We ran PBE+U on Cs4CaCo3F12 (space group #1) and found that its largest on-site spin moment is 2.790 μ_B.
Measurements on unstrained MnBi2Te4 (R-3m) find an ordered moment of 4.04 μB (for Mn, 10 K, neutron powder diffraction). When MnBi2Te4 (space group #166) (+3% (0001) biaxial strain) is calculated with rev-vdW-DF2, the largest on-site spin moment is 4.197 μ_B, the energy relative to the unstrained structure is 10.60 meV atom⁻¹ and the average in-plane normal stress (+ tensile, − compressive) is 1.769 GPa.
When CaNi4O7 (space group #15) is calculated with PBE+U, the largest on-site spin moment is 2.000 μ_B.
In experiments on MnS (Fm-3m), the ordered moment is 4.54 μB (for Mn, at 4.2 K, by neutron diffraction). When MnS (space group P63/mmc) is calculated with DFT (PBE), the largest on-site spin moment is 3.935 μ_B.
We ran BLYP on Mn2SeTe (space group #187) and found that its largest on-site spin moment is 3.924 μ_B.
As measured, CsVI3 (CsNiCl3 type, P63/mmc) has an ordered moment of 1.64 μB (for V, neutron diffraction). We ran DFT (PBEsol) on CsVI3 (space group #194) (FM) and found that its largest on-site spin moment is 2.567 μ_B.
We ran PBE+U on K3CoO3 (space group #12) and found that its largest on-site spin moment is 2.920 μ_B.
We ran DFT (PBE) on FeCoSi (space group #164) ((0001)-plane biaxial strain: +2.4%, cell clamped out of plane) and found that its largest on-site spin moment is 2.746 μ_B and its average in-plane normal stress (+ tensile, − compressive) is 11.22 GPa.
We ran DFT (r2SCAN) on NaLi3Mn2F12 (space group #147) and found that its largest on-site spin moment is 2.820 μ_B.
We ran DFT (r2SCAN) on Li2MnGaF7 (space group #74) and found that its largest on-site spin moment is 4.610 μ_B.
We ran DFT (r2SCAN) on CsCrP2Se7 (space group #5) (pressurized to 2 GPa) and found that its largest on-site spin moment is 2.797 μ_B.
When RbCrF5 (space group #1) is calculated with DFT (r2SCAN), the largest on-site spin moment is 1.970 μ_B.
We ran PBE+U on MnWO3F2 (space group #63) and found that its largest on-site spin moment is 4.650 μ_B.
When BaNiAl4O8 (space group #44) is calculated with DFT (r2SCAN), the largest on-site spin moment is 1.700 μ_B.
We ran DFT (PBEsol) on VAl3O6 (space group #146) (-2% (0001) biaxial strain) and found that its largest on-site spin moment is 1.813 μ_B.
When Y3BiMn4O14 (space group #166) is calculated with PBE+U, the largest on-site spin moment is 3.220 μ_B.